First-principles data

Compound; Space group; Case; Functional; Remark; Atomic volume [Å3/atom]; measured
MoSSe; P63mc; -; GFN1-xTB (tight binding); doubtful: it relaxed to a cell whose proportions differ from the given one's by over 8%; 18.9; -
Sc2BiTiO6; R32, No. 155; -; MACE-MPA-0 (machine-learned potential); -; 12.8; -
Ag2LiGe; Fm-3m, No. 225; -; GGA-PBE; -; 16.6; volume 15.82 Å³/atom (diffraction)
Ti2SiO2; I-4m2, No. 119; -; PBE+D3(BJ); -; 15.7; -
Co2Fe3O5; R-3m, No. 166; uniaxial strain ∥ [0001]: -0.5%; PET-OMat-S (machine-learned potential); doubtful: it relaxed to a cell whose proportions differ from the given one's by over 8%; 10.3; -
indium suboxide; Pn-3m, No. 224; -; GGA-PBEsol; -; 21.2; -
MoTiGe2Si2; F222, No. 22; -; r²SCAN; -; 14.6; -
ordered Ta0.5Nb0.5Ru3; P4/mmm, No. 123; -; r²SCAN; -; 14.6; -